First-principles data

BiSbSeTe2 (Imm2) was studied in DFT (PBEsol), where its N(E) within ~0.2 eV of EF equals 0.648 states/eV per atom. Within DFT-LDA, Si5C3Ge2 (R3m) is found to have a volume of 13 Å^3/atom. FeCoNi2 (Pmmm) ((001)-plane biaxial strain: -3%) was studied in EAM (force field), where its total energy per atom referenced to zero strain equals 21.05 meV atom⁻¹ and its average in-plane stress (tensile positive) equals -10.34 GPa. Within DFT (r2SCAN), an ultrathin sheet of ordered W0.5Mo0.5O3 (remark: doubtful) is found to have a CBM depth below vacuum of 6.9 eV. HfNb2VC4 (R3m) ((0001)-plane biaxial strain: -0.5%) was studied in rev-vdW-DF2, where its N(E) within ~0.2 eV of EF equals 0.405 states/eV per atom, its total energy per atom referenced to zero strain equals 0.919 meV atom⁻¹ and its average in-plane stress (tensile positive) equals -2.895 GPa. Within LAK, TaGe (I-4m2) is found to have a N(E) within ~0.2 eV of EF of 0.507 states/eV per atom and an average vF of 6.944 10⁵ m/s. Within DFT-LDA, Sr2NbPbO6 (P4/mmm) is found to have a volume of 14 Å^3/atom. Within DFT (r2SCAN), ordered InAs0.5P0.5 (P-4m2) ((001)-plane biaxial strain: +1.2%) is found to have a volume of 27 Å^3/atom. Within GLLB-SC, LiC (Immm) (+3% biaxial strain in the (010) plane) is found to have a calculated minimum direct band gap of 5.932 eV. Within MACE-MPA-0 (machine-learned potential), FeCoNi (P3m1) is found to have a lowest optical phonon frequency at Γ (imaginary shown as negative) of 94.51 1/cm. Within optB88-vdW, TaNiAl2 (I4/mmm) (under 4.5 GPa) is found to have a volume of 15 Å^3/atom. alpha-NaS was studied in PBE+D3(BJ), where its volume equals 22 Å^3/atom. When NaS (R-3m) is measured, the volume is 26.23 Å³/atom (diffraction). Within PET-OMat-S (machine-learned potential), Fe2B (I4/mcm) is found to have a volume of 9 Å^3/atom. When it is measured, the volume is 9.24 Å³/atom (diffraction). Within DFT-LDA, ReNbTe4 (P3m1) (under 3 GPa) is found to have a N(E) within ~0.2 eV of EF of 0.690 states/eV per atom. Mn6GaSn (P-6m2) was studied in DFT (PBEsol), where its a equals 5.233 Å, its lattice constant c equals 4.168 Å, its D_calc equals 8.704 g/cm^3 and its mean nearest-neighbour distance equals 2.472 Å. TaNi3GeSi3 (Pm) ((001)-plane biaxial strain: -0.75%) was studied in DFT (PBEsol), where its calculated band gap equals 0.0 eV. WTi2 (I4/mmm) (+1.5% biaxial (001) strain at constant perpendicular cell length) was studied in DFT (PBEsol), where its N(E) within ~0.2 eV of EF equals 1.747 states/eV per atom, its average vF equals 2.576 10⁵ m/s, its total energy per atom referenced to zero strain equals 6.895 meV atom⁻¹ and its average in-plane stress (tensile positive) equals 5.039 GPa. Within MACE-MPA-0 (machine-learned potential), Ni2Al5 (I4/mmm) (-1.2% [110] uniaxial strain) is found to have a volume of 14 Å^3/atom. ordered GaTe0.5Se0.5 (R3m) (-3.6% biaxial (0001) strain at constant perpendicular cell length) was studied in DFT-LDA, where its lowest optical phonon frequency at Γ (imaginary shown as negative) equals 52.78 1/cm. ordered Ti1.5Hf1.5N4 (Imm2) was studied in DFT (PBE), where its volume equals 12 Å^3/atom. Within SevenNet-0+D3(BJ) (machine-learned potential), Mg2Cd2Zn3S7 (R3m) is found to have a polycrystalline shear modulus in the Voigt-Reuss-Hill approximation of 21.58 GPa, an E_VRH of 58.24 GPa, an elastic tensor component C11 of 97.91 GPa, an elastic tensor component C12 of 47.85 GPa, an elastic tensor component C13 of 44.14 GPa and an elastic tensor component C33 of 111.8 GPa. CuAlO2 (R3m) (under 4.5 GPa) was studied in PBE+D3(BJ) (remark: doubtful), where its hole eff. mass (directional harmonic avg.) equals 2.165 m_e. As measured, CuAlO2 (delafossite 3R, R-3m) at ambient pressure has a hole mass of 0.9 m_e (single crystal, in the basal plane, 300 K, ARPES). Within DFT (PBEsol), Tl4As3 (R-3m) is found to have a volume of 25 Å^3/atom. Sc2InGaO6 (R3) was studied in DFT (PBEsol), where its volume equals 11 Å^3/atom. Within DFT (PBEsol), Cu (Fm-3m) (under 10 GPa) is found to have an a of 3.504 Å, a D_calc of 9.812 g/cm^3, a mean nearest-neighbour distance of 2.478 Å, a minimum first-shell coordination distance d_min of Cu of 2.478 Å, a longest Cu–neighbour distance in the first coordination sphere of 2.478 Å and a relative volume change of -5.145 %. Measurements on Cu (fcc, Fm-3m) at ambient pressure find a = 3.615 Å and a density of 8.9 g/cm³ (298 K). Si3Ge3N8 (Pm) (-2.4% biaxial strain in the (001) plane) was studied in PET-OMat-S (machine-learned potential), where its total energy per atom referenced to zero strain equals 17.01 meV atom⁻¹ and its average in-plane stress (tensile positive) equals -10.01 GPa. Cd2SeTe (P3m1) (+1.6% biaxial strain in the (0001) plane) was studied in PET-OMat-S (machine-learned potential), where its volume equals 34 Å^3/atom. HgS (P3_221) (same cell size and shape as HgSe) was studied in PET-OMat-S (machine-learned potential), where its lowest optical phonon frequency at Γ (imaginary shown as negative) equals 32.89 1/cm. Within RPBE, La2RuAlO6 (P4/mmm) is found to have a N(E) within ~0.2 eV of EF of 0.281 states/eV per atom, an electron spin polarization in an energy window around EF of -28.92 % and a max. atomic spin moment ms of 0.550 Bohr magnetons. Mg7SiN6 (Ibam) was studied in DFT (PBE), where its a equals 5.490 Å, its unit cell dimension b equals 10.28 Å, its lattice constant c equals 11.49 Å, its D_calc equals 2.891 g/cm^3, its mean nearest-neighbour distance equals 1.987 Å and its minimum first-shell coordination distance d_min of N equals 1.763 Å. WVS4 (P-6m2) (-0.5% [1-100] uniaxial strain) was studied in PBE+D3(BJ), where its volume equals 17 Å^3/atom. Within rev-vdW-DF2, HCl (I4mm) (under 3 GPa) is found to have a volume of 15 Å^3/atom. In experiments on HCl (Cmc21) at ambient pressure, the volume is 19.77 Å³/atom (diffraction).